ordered In0.25Al0.75P0.75As0.25 (space group P3m1)
functional: r2SCAN meta-GGA
remark: without LO-TO splitting
highest Γ-point phonon frequency: 457 cm^-1

Ca3AsFBr2 (space group P4/mmm)
functional: r2SCAN meta-GGA
remark: without LO-TO splitting
highest Γ-point phonon frequency: 267 cm^-1

In2SnSTe2 (space group P3m1), at the lattice parameters of In2GeSTe2
functional: DFT (PBEsol)
remark: without LO-TO splitting
highest Γ-point phonon frequency: 179 cm^-1

Fe3Ni3Sb2As (space group P-6)
functional: PET-OMat-S (machine-learned potential)
remark: not the ground state; without LO-TO splitting
highest Γ-point phonon frequency: 284 cm^-1

ScMnRhPt (space group F-43m)
functional: HSE06 hybrid DFT
remark: without LO-TO splitting
highest Γ-point phonon frequency: 253 cm^-1

SnSiC (space group Imm2)
functional: DFT (PBEsol)
remark: without LO-TO splitting
highest Γ-point phonon frequency: 603 cm^-1

Pb2SrS3 (space group Immm), on the lattice of Ba2SrS3
functional: r2SCAN meta-GGA
remark: without LO-TO splitting
highest Γ-point phonon frequency: 176 cm^-1

KMgBi (space group P4/nmm), under 8 GPa pressure
functional: PET-MAD-S 1.6 (machine-learned potential)
remark: without LO-TO splitting
highest Γ-point phonon frequency: 302 cm^-1

wurtzite boron nitride
functional: r2SCAN meta-GGA
remark: without LO-TO splitting
highest Γ-point phonon frequency: 1145 cm^-1
expt.: BN (hexagonal, P63/mmc): highest zone-centre phonon 1370 cm⁻¹ (Lorentz oscillator parameters from literature infrared data)

MnP-type PtGe (space group Pnma), -1.5% biaxial strain in the (001) plane
functional: PET-OMat-S (machine-learned potential)
remark: without LO-TO splitting
highest Γ-point phonon frequency: 243 cm^-1

VTi2Se4Te2 (space group C2/m)
functional: r²SCAN+rVV10
remark: without LO-TO splitting
highest Γ-point phonon frequency: 292 cm^-1

MgTaRh2 (space group P4/mmm)
functional: PET-OMat-S (machine-learned potential)
remark: without LO-TO splitting
highest Γ-point phonon frequency: 282 cm^-1